Pt2NI in P-4m2 by PET-OMAD-S (machine-learned potential) (remark: doubtful: it relaxed to a cell whose proportions differ from the given one's by over 8%) -> Voigt–Reuss–Hill shear modulus 10.25 GPa, E_Hill 29.75 GPa, elastic constant C11 114.6 GPa, elastic constant C12 77.25 GPa, elastic constant C13 115.7 GPa, elastic constant C33 189.9 GPa
NiAg2Al5 in Pmm2, +2.4% biaxial strain in the (001) plane by EAM (force field) (remark: doubtful: it relaxed to a cell whose proportions differ from the given one's by over 8%) -> strain energy Es 8.747 meV/atom, ⟨σ∥⟩ (tension positive) 3.457 GPa
ScAl3O6 in R3, #146, -1% (0001) biaxial strain by rigid-ion Morse (force field) -> strain energy Es 3.096 meV/atom, ⟨σ∥⟩ (tension positive) -5.426 GPa
Hf2ZrTiO8 in Pmm2, at 10 GPa by HSE06 -> calculated minimum direct band gap 3.898 eV
PbZrS3 in P4mm, #99 by HSE06@PBE -> calculated minimum direct band gap 2.874 eV
rutile germanium oxide in P4_2/mnm, #136, (001) biaxial strain, ε∥ = +2.25%, ε⊥ = 0 by HSE06 -> calculated minimum direct band gap 2.323 eV; vs lab value: unstrained GeO2 (rutile, P42/mnm): band gap = 4.68 eV (10 K, optical absorption)
SrV2C2 in P4mm, #99, (110)-layered antiferromagnetic order by PBE -> average DOS within approximately ±0.4 eV of the Fermi level 0.742 states/eV per atom, largest local magnetic moment (spin contribution) 0.000 Bohr magnetons, energy difference E − EFM (reference initialized as FM) 2.70 meV per V atom
tetragonal perovskite barium titanium oxide, -0.5% (100) biaxial strain by PBEsol (remark: without LO-TO splitting) -> ω_max(Γ) 514 cm^-1; vs lab value: unstrained BaTiO3 (P4mm): highest zone-centre phonon = 519 cm⁻¹ (polycrystal, Raman)
Hf3S4Se2, ultrathin sheet, biaxial strain ε∥ = +0.75% by PET-OMAD-S+D3(BJ) (machine-learned potential) -> strain energy Es 1.060 meV/atom, avg. in-plane σ2D (tension > 0) 0.601 N/m
Au2Ga in P6_3/mmc, #194 by MACE-MPA-0 (machine-learned potential) -> volume 17.7 Å³/atom; vs lab value: Au2Ga (Cmc21): volume = 16.81 Å³/atom (diffraction)
NbWO5 in I4mm, #107 by PBEsol -> ΔHf -2.26 eV atom⁻¹
ordered BaZr0.5Ti0.5O3 in Pmm2, #25, +3% (001) biaxial strain by r2SCAN+rVV10 -> calculated minimum direct band gap 2.919 eV
HfSnP2Cl2 in Pm, #6 by PBE+D3(BJ) -> volume 21.8 Å³/atom
Hg2AuBi in F-43m by PET-OMat-S (machine-learned potential) -> volume 24.6 Å³/atom
ordered InP0.25As0.25Sb0.5 in Fmm2, #42 by LDA -> crystallographic density Dx 5.638 g cm⁻³, average nearest-neighbor distance 2.627 Å
monoclinic zirconium oxide in P2_1/c, #14, -1% (001) biaxial strain by PBEsol -> unit-cell edge length a 5.077 Å, b-axis length 5.160 Å, length of lattice vector c 5.344 Å, crystallographic density Dx 5.924 g cm⁻³, average nearest-neighbor distance 2.067 Å, d_min(O–first shell) 2.032 Å; vs lab value: ZrO2 (P21/c): a = 5.151, b = 5.212, c = 5.317 Å (high-resolution neutron powder diffraction, on the paper's own axes); unstrained ZrO2 (baddeleyite, P21/c): density = 5.7 g/cm³ (specific gravity)
WTiAl10 in P312, #149 by PBE -> volume 15.9 Å³/atom
GeCO4 in C2, at 5 GPa by PBE -> volume 12.5 Å³/atom
MgZnO2 in P4/mmm, -1.5% biaxial strain in the (001) plane by PBEsol -> strain energy Es 4.416 meV/atom, ⟨σ∥⟩ (tension positive) -4.875 GPa
HfTaC2 in P-4m2 by PBEsol -> incompressibility 203 GPa
PtCuAsS2 in Cmc2_1, #36, +1.2% [010] uniaxial strain by PBEsol -> strain energy Es 0.974 meV/atom, uniaxial stress (tension positive) 1.461 GPa
PbCdSe2 in R-3m, #166, (0001) biaxial strain, ε∥ = +3%, ε⊥ = 0 by SevenNet-0 (machine-learned potential) -> strain energy Es 16.08 meV/atom, ⟨σ∥⟩ (tension positive) 2.995 GPa
NbTaCSi in R3m, at 2.5 GPa by PET-OMat-S (machine-learned potential) -> volume 14.1 Å³/atom
hcp copper by GFN1-xTB (tight binding) -> min. optical phonon freq. at Γ (imag. as negative) 66.03 cm^-1
Hg4SSeTe2 in P3m1 by MACE-MPA-0 (machine-learned potential) -> elastic constant C44 11.63 GPa, VRH Poisson's ratio 0.340, longitudinal sound velocity vl (polycrystalline) 2.748 km s⁻¹, transverse acoustic velocity vT in polycrystalline form 1.352 km s⁻¹, θD from elastic constants 140.8 K
cubic perovskite YAlO3 in Pm-3m by SevenNet-0+D3(BJ) (machine-learned potential) -> Voigt–Reuss–Hill shear modulus 115.0 GPa, E_Hill 290.6 GPa, elastic constant C11 369.1 GPa, elastic constant C12 121.9 GPa, elastic constant C44 109.7 GPa
Cs4TiSnCl12 in P4/mmm, at 1 GPa by PBEsol (remark: doubtful) -> harmonic mean of the directional hole effective masses 2.083 mₑ
lonsdaleite-type elemental tin by PBE -> average DOS within approximately ±0.2 eV of the Fermi level 0.045 states/eV per atom, Voigt–Reuss–Hill shear modulus 21.38 GPa, E_Hill 53.15 GPa, elastic constant C11 65.57 GPa, elastic constant C12 21.47 GPa, elastic constant C13 15.25 GPa; vs lab value: Sn (I41/amd): shear modulus = 20 GPa, Young's modulus = 49.9 GPa (cast)
W3Pd2Si4 in C2/m, #12 by r2SCAN -> crystallographic density Dx 11.34 g cm⁻³, average nearest-neighbor distance 2.553 Å, unit-cell edge length a 12.46 Å, b-axis length 4.549 Å, length of lattice vector c 4.666 Å, interaxial angle β in the conventional cell 104.0 deg
Fe (elemental iron) in I4/mmm, #139 by PBE -> average DOS within approximately ±0.4 eV of the Fermi level 1.265 states/eV per atom, largest local magnetic moment (spin contribution) 1.587 Bohr magnetons; vs lab value: Fe (fcc, Fm-3m): ordered moment = 0.7 μB (for Fe, metastable fcc phase)
ordered Ba0.5Ca0.5Hf0.5Zr0.5O3 in Pmmm, #47, in the unit cell of BaSrHfZrO6 by BLYP -> calculated energy gap 3.38 eV
MgGeN2 in P3m1 by SevenNet-l3i5 (machine-learned potential) -> volume 12.3 Å³/atom